Q: What does MACE-MPA-0 (machine-learned potential) give for InO$_{3}$Sc in R32?
A: The elastic modulus C$_{44}$ is 68.09 GPa, the VRH Poisson's ratio is 0.313, the longitudinal sound velocity v$_{l}$ (polycrystalline) is 6.789 km s⁻¹, the shear sound speed (polycrystalline) is 3.544 km s⁻¹ and the Debye temperature from elastic constants is 506.7 K.

Task: estimate the PBE result for HfSi$_{5}$Ta$_{2}$Ti$_{2}$ in R3m.
Answer: electronic density of states near the Fermi level (within about 0.2 eV) 0.563 states/eV per atom

Task: estimate the LDA result for C$_{2}$S$_{4}$Zn in P2$_{1}$/c.
Answer: electronic density of states near the Fermi level (within about 0.4 eV) 0.255 states/eV per atom

Task: estimate the PBE result for Ni$_{2}$O$_{4}$Zn in Fd-3m ((111) plane strained biaxially by +1.2%) (remark: doubtful: the average over energy may be far from the value at the Fermi level itself, and can even change the other way).
Answer: spin polarisation of the electronic states near the Fermi level 88.18 %

Task: estimate the PBE result for AlIn$_{5}$N$_{6}$ in R3 ((0001) plane strained biaxially by -3.6%).
Answer: unit-cell parameter a 5.847 Å, lattice parameter c 17.39 Å, ρ 6.630 g cm⁻³, average nearest-neighbor distance 2.031 Å, shortest N–neighbor distance in the first coordination shell 1.899 Å and maximum first-shell bond length around nitrogen 2.155 Å

Q: What does PBE give for zinc silicon nitride in R3m (remark: doubtful)?
A: The relative permittivity ε$_{r}$ (electronic contribution, averaged over directions) is 6.301.

Q: What does PBEsol give for LiCo6In3Sb3 in P-6m2?
A: The unit-cell parameter a is 5.301 Å, the lattice parameter c is 8.239 Å, the ρ is 8.863 g cm⁻³ and the average nearest-neighbor distance is 2.535 Å.

Q: What does MACE-MPA-0 (machine-learned potential) give for CoScSi in Pnma ([100] axis strained uniaxially by -2.25%)?
A: The average volume per atom is 14 Å^3/atom.

As measured, unstrained GaSe (3-layer polytype, R3m) has a = 3.75, c = 24 Å. As measured, unstrained GaSe (phase not stated) has a density of 5.03 g/cm³ (298 K).
Q: What does PBE+D3(BJ) give for 3R-gallium(II) selenide ((0001) plane strained biaxially by +1.5%)?
A: The unit-cell parameter a is 3.830 Å, the lattice parameter c is 23.52 Å, the ρ is 4.958 g cm⁻³, the average nearest-neighbor distance is 2.470 Å, the shortest Ga–neighbor distance in the first coordination shell is 2.447 Å and the maximum first-shell bond length around gallium is 2.493 Å.

Q: What does SevenNet-0 (machine-learned potential) give for Cd$_{4}$S$_{2}$SeTe in Cm ([010] axis strained uniaxially by +1.5%)?
A: The average volume per atom is 30 Å^3/atom.

Q: What does PBE give for a sheet of MnI2 (+1% uniaxial strain along a shortest lattice vector)?
A: The harmonic mean of the directional hole effective masses is 0.599 m_e and the highest spin moment of any atom is 4.208 μB.

Q: What does SevenNet-l3i5 (machine-learned potential) give for As$_{2}$P$_{2}$Zn$_{4}$Zr in P4/mmm ((001) plane strained biaxially by +1%)?
A: The strain energy is 1.507 meV atom⁻¹ and the mean in-plane stress σ$_{∥}$ (positive = tensile) is 1.182 GPa.

Q: What does PBEsol give for a sheet of WSe2 (+4% biaxial strain in its plane)?
A: The conduction band minimum below the vacuum level is 4.1 eV.

Task: estimate the PET-OMAD-S (machine-learned potential) result for Ga2CS in P3m1 (+2% biaxial strain in the (0001) plane).
Answer: average volume per atom 16 Å^3/atom

Q: What does r²SCAN give for Li$_{3}$Pb in Fm-3m?
A: The electronic density of states near the Fermi level (within about 0.2 eV) is 0.314 states/eV per atom and the average Fermi velocity is 8.612 10⁵ m/s.

Q: What does PBE give for F$_{6}$LiPt in R-3?
A: The average volume per atom is 13 Å^3/atom.

Q: What does LDA give for CeZn5 in P6/mmm (+2.4% biaxial strain in the (11-20) plane) (remark: doubtful)?
A: The electronic density of states near the Fermi level (within about 0.2 eV) is 1.231 states/eV per atom and the spin polarisation of the electronic states near the Fermi level is 56.15 %.

Measurements on unstrained Si (Fd-3m) find a volume of 20.02 Å³/atom (diffraction).
Q: What does PBEsol give for R8 silicon ([0001] axis strained uniaxially by +1%)?
A: The average volume per atom is 18 Å^3/atom.

Task: estimate the PBE+D3 result for AgAl$_{2}$CuS$_{4}$ in I-4.
Answer: ΔE$_{f}$ -0.9 eV/atom

Measurements on O5TaV (Pnma) at ambient pressure find a volume of 16.19 Å³/atom (diffraction).
Task: estimate the LDA result for O$_{5}$TaV in Pm (under an applied pressure of 6 GPa).
Answer: average volume per atom 11 Å^3/atom

Task: estimate the PBEsol result for As$_{3}$GaIn$_{5}$Sb$_{3}$ in Cm.
Answer: avg. NN distance at the Sb site (4 neighbors) 2.788 Å

Task: estimate the LDA result for Mn2OSe in C2 (on the lattice of Cu2OSe).
Answer: magnetic moment 1.3 μ_B/atom

Q: What does PBEsol give for HfZr2TiSi4 in Pm (+2.4% biaxial strain in the (100) plane)?
A: The average volume per atom is 17 Å^3/atom.

Task: estimate the PBE+U result for Rb3YV2O8 in P-3m1.
Answer: highest spin moment of any atom 0.000 μB